Crystal  Symmetry  System  Theory  Remark  Result  observed
B1 CaTe  -  -  LDA  -  V/N 30 Å³ per atom  volume = 31.93 Å³/atom (diffraction)
SbInSeTe2  -  two-dimensional structure  RPBE  doubtful  E_vac − E_CBM 4.1 eV  -
Ge3Si  P-3m1  +2% biaxial strain in the (11-20) plane  PET-OMAD-S (machine-learned potential)  -  lowest optical-branch frequency at the BZ center (negative for an imaginary mode) 50.36 cm-1  -
epsilon-InSe  P-6m2  +1% biaxial strain in the (0001) plane  PET-OMAD-S+D3(BJ) (machine-learned potential)  -  ΔE vs. the undeformed cell 1.498 meV atom⁻¹; mean in-plane normal stress in the tension-positive convention 0.830 GPa  -
Cu4CoNiSn2  Amm2  +2.4% uniaxial strain along [001], other dimensions held  PBE  -  density of states within about 0.2 eV of the Fermi energy 0.589 states/eV per atom; ΔE vs. the undeformed cell 3.642 meV atom⁻¹; tension-positive uniaxial stress 4.060 GPa  -
Li3VTe3S  R3m  -  PBEsol  -  formation energy -0.7 eV/atom  -
VTi3Ge4Si4  Imm2  -  MACE-MPA-0 (machine-learned potential)  -  V/N 15 Å³ per atom  -
ZnSnMg2O4  I4mm  at 4 GPa  PBEsol  doubtful  direction-averaged hole mass mh (harmonic mean) 1.438 mₑ  -
PdIrSi2  Pmc21  -  PBE  -  formation energy -0.6 eV/atom  -
TiO2  P3121  -  PBEsol  -  unit cell dimension a 5.708 Å; cell length c 6.269 Å; mass density 2.249 g/cc; mean NN distance 1.807 Å; shortest Ti–X distance (X any atom) 1.807 Å  TiO2 (rutile, P42/mnm): density = 4260 kg/m³ (298 K)
AlB3N2As2  Pmm2  at 6 GPa  LDA  -  V/N 12 Å³ per atom  -
WZrN2  P4/mmm  -  PBEsol  -  density of states within about 0.2 eV of the Fermi energy 0.545 states/eV per atom; Fermi velocity averaged over the Fermi surface 6.278 10⁵ m/s  -
Ga2TeS  P4/mmm  at 2 GPa  PET-OMat-S (machine-learned potential)  -  V/N 22 Å³ per atom  -
Ni2PtTiSi4  Pm  on the lattice of HfPtNi2Si4  LDA  -  computed energy band gap 0.0 eV  -
hexagonal MnSrO3  P63/mmc  -  PBEsol  not the ground state  net magnetization 0.6 μB per atom  -
PtFe  P-6m2  -  SevenNet-0 (machine-learned potential)  -  V/N 14 Å³ per atom  PtFe (P4/mmm): volume = 13.80 Å³/atom (diffraction)
SnGeO4  Cmmm  +1% biaxial strain in the (001) plane  GW (G0W0 from PBE)  -  computed Eg^dir 2.501 eV  -
VTiO4  I-4m2  -1.5% biaxial strain in the (001) plane  LDA  -  V/N 11 Å³ per atom  -
CoTi2ZrSi4  Pmm2  -  PBEsol  -  density of states within about 0.2 eV of the Fermi energy 0.548 states/eV per atom  -
MgI2O6  P3  -1.6% biaxial strain in the (0001) plane  PET-OMAD-S+D3(BJ) (machine-learned potential)  doubtful: it relaxed to a cell whose proportions differ from the given one's by over 8%  V/N 13 Å³ per atom  -
Hg2Mg2OF6  Pmmn  -  SevenNet-l3i5 (machine-learned potential)  -  V/N 13 Å³ per atom  -
InGaSe3  P63/mmc  on the lattice of InGaS3  PBE  doubtful  density of states within about 0.2 eV of the Fermi energy 0.025 states/eV per atom  -
Ni3Pd3FeMn  P-4m2  +1% uniaxial strain along [110], other dimensions held  SevenNet-0 (machine-learned potential)  -  ΔE vs. the undeformed cell 0.854 meV atom⁻¹; tension-positive uniaxial stress 2.070 GPa  -
AlInZn4O7  P63/mmc  -  HSE06@PBE  -  computed energy band gap 2.9 eV  -